formula  space group  system  functional  calculated Eg (direct) [eV]  expt.
MgZn2O3  Imm2  +3% biaxial strain in the (001) plane  DFT-PBE  1.377  MgZn2O3 (alloy, P63mc): band gap 3.99 eV (film, optical transmission)
Cs2AgGaF6  Fm-3m  -  DFT-r2SCAN  3.245  -
Mn2TiSnO6  R3  on the lattice of Mn2ZrSnO6  DFT-PBE  0.924  -
ordered Ge0.5Si0.5O2  Cmmm  +0.5% biaxial strain in the (100) plane  GW (G0W0@PBEsol)  4.911  -
KLaZr2O6  Amm2  -  DFT (LDA)  3.501  -
α-quartz SiO2  -  -1.5% biaxial strain in the (0001) plane  vdW-DF-cx  6.079  unstrained SiO2 (P42/mnm): optical gap 8.75 eV (single crystal, 290 K, optical absorption threshold)
GeSi5  P3m1  -  DFT (LDA)  1.383  -
LiH2OCl  Cmcm  +0.75% biaxial strain in the (100) plane  DFT-HSE06  6.781  -
B1 KF  -  +3.6% biaxial strain in the (111) plane  GW (G0W0@PBEsol)  9.291  unstrained KF (Fm-3m): band gap 10.8 eV
SnGeSeTe  Pm  -  rev-vdW-DF2  0.496  -
Cs2GeCl6  Fm-3m  -0.75% biaxial strain in the (001) plane  DFT-PBEsol  2.134  -
SrCaMg4Sb4  P2/m  -  DFT-PBEsol  0.788  -